Calculated properties

DFT-PBEsol predicts that trigonal Si7C in #156 has a cell volume per atom of 17 Å³ per atom. DFT-r2SCAN gives monoclinic AlB3P4 in #12 (remark: doubtful: it includes the strain energy of another functional's geometry) a formation enthalpy of 0.0 eV per atom. PET-OMat-S (machine-learned potential) predicts that rhombohedral InBSb2 in #160 (remark: without LO-TO splitting) has a highest optical phonon frequency at Γ of 491 cm⁻¹. vdW-DF2 predicts that tetragonal Ba3ZrTi2O9 in #99 has a me* of 0.69 mₑ. DFT-PBE predicts that TiSiC2 in P63mc (-4.5% uniaxial strain along [1-100]) has a cell volume per atom of 12 Å³ per atom. GLLB-SC gives Cs2AgInCl6 double perovskite in Fm-3m a computed electronic band gap of 2.3 eV. In the lab, LaLuO3 (Pnma) shows an optical gap of 5.6 eV (at an unstated temperature, on a single crystal). DFT-PBEsol predicts that LaLuO3 in P3m1 has a computed electronic band gap of 4.0 eV. GFN1-xTB (tight binding) gives Ga2Al5P2As5 in R3m a cell volume per atom of 22 Å³ per atom. DFT-PBEsol predicts that Ge2Si2C in R3m (-3% biaxial strain in the (0001) plane) has a cell volume per atom of 16 Å³ per atom. DFT-PBEsol predicts that orthorhombic NaNiO2 in #63 (spins ferromagnetic) has a computed electronic band gap of 0.0 eV. DFT-r2SCAN predicts that scheelite-type KTcO4 in I41/a (at 9 GPa) (remark: without LO-TO splitting) has a highest optical phonon frequency at Γ of 978 cm⁻¹. DFT-PBE predicts that monoclinic MgZn5S3Se3 in #6 has a mh* (harmonic average over directions) of 0.372 mₑ. DFT-PBE predicts that hexagonal NiCu in #187 (remark: doubtful: it includes the strain energy of another functional's geometry) has an E − E(CuPt-type) of 14.19 meV/atom. DFT-PBE predicts that monoclinic Zn2InAl3O8 in #8 (-4.5% biaxial strain in the (100) plane) has a me* of 0.31 mₑ. LDA (VWN) gives cubic LuGdIn2 in #225 a total magnetic moment per atom of 1.8 Bohr magnetons per atom. As measured, WN (P-6m2) has a volume of 10.23 Å³/atom (diffraction). rev-vdW-DF2 gives tetragonal WN in #139 a cell volume per atom of 12 Å³ per atom. AM05 predicts that ScBi3O6 in P-3m1 has a me* of 0.56 mₑ. DFT (LDA) predicts that cubic MgMn2S4 in #227 (-4.5% uniaxial strain along [110], other dimensions held) has a total magnetic moment per atom of 0.6 Bohr magnetons per atom. In the lab, CoFe (phase not stated) shows a density of 8031 kg/m³. DFT-PBEsol predicts that cubic CoFe in #227 has a density of 9.016 g/cm3, an average nearest-neighbor distance of 2.463 Å and a unit cell dimension a of 6.967 Å. DFT-PBE predicts that monoclinic MgSnO2 in #6 (on the lattice of MgZnO2) has an average nearest-neighbor distance of 1.954 Å and a mean bond length between the Sn site and its 4 nearest neighbours of 2.256 Å. DFT-PBE gives MgCdS2 in P3m1 (remark: without LO-TO splitting) a highest optical phonon frequency at Γ of 316 cm⁻¹. DFT-r2SCAN predicts that tetragonal Nb3P in #121 (at 10 GPa) has a cell volume per atom of 16 Å³ per atom. Experiment gives unstrained In2S3 (R-3c) a = 6.561, c = 17.57 Å (diffraction). Experiment gives unstrained In2S3 (β, I41/amd) a density of 4.63 g/cm³ (300 K). DFT-PBE gives In2S3 in R-3c (+2.4% biaxial strain in the (0001) plane) a unit cell dimension a of 6.823 Å, a c lattice constant of 17.52 Å, a density of 4.597 g/cm3, an average nearest-neighbor distance of 2.626 Å, a shortest bond length from S to its first coordination sphere of 2.626 Å and a maximum distance from S to its first-shell neighbors of 2.757 Å. DFT-r2SCAN predicts that monoclinic NaCuH2O2 in #5 has a cell volume per atom of 11 Å³ per atom.